- TlAlPo2 (space group I4/mcm), +4.5% biaxial strain in the (001) plane: HSE06 lattice constant a 9.186 Å, lattice parameter c 6.844 Å, ρ_calc 7.468 g cm⁻³, mean nearest-neighbour distance 2.914 Å, shortest Tl nearest-neighbour distance 3.422 Å, maximum first-shell bond length around thallium 3.833 Å
- orthorhombic NiTiSi (space group #62): r²SCAN lattice constant a 6.131 Å, unit-cell parameter b 3.643 Å, lattice parameter c 6.970 Å, ρ_calc 5.745 g cm⁻³, mean nearest-neighbour distance 2.385 Å, shortest Si nearest-neighbour distance 2.291 Å; vs measured: a = 6.139 Å (powder, Guinier X-ray diffraction, on the paper's own axes)
- InCu3AuAg (space group #156): r²SCAN lattice constant a 4.394 Å, lattice parameter c 5.374 Å, ρ_calc 11.28 g cm⁻³, mean nearest-neighbour distance 2.660 Å
- GaIn4P2As3 (space group #8): r²SCAN lattice constant a 21.86 Å, unit-cell parameter b 4.189 Å, lattice parameter c 5.925 Å, ρ_calc 5.186 g cm⁻³, mean nearest-neighbour distance 2.520 Å, interaxial angle β in the conventional cell 105.7 °